Calculated properties

corundum-type Mg4Ta2O9 [P-3c1] by DFT-r2SCAN => volume per atom 10.8 A^3/atom [observed: volume 10.82 Å³/atom (diffraction)]
FeV2O6 [P21/c] by r2SCAN+U => volume per atom 13.9 A^3/atom
HgNiO3 [P63/m], no spin by r2SCAN+U => volume per atom 12.3 A^3/atom
CsCuO [I41/amd] by DFT-r2SCAN => volume per atom 27.0 A^3/atom [observed: CsCuO (Ama2): volume 25.60 Å³/atom (diffraction)]
Mn3Co2Ni [P-3m1] by DFT-r2SCAN => volume per atom 11.8 A^3/atom
InAl3O6 [R3] by DFT-r2SCAN => volume per atom 9.4 A^3/atom
(P2Cl2)(AsCl3)4 [P-1] by rev-vdW-DF2 => volume per atom 30.6 A^3/atom
PbLaBi3Nb2O11Te [P21/m] by DFT-r2SCAN => volume per atom 15.9 A^3/atom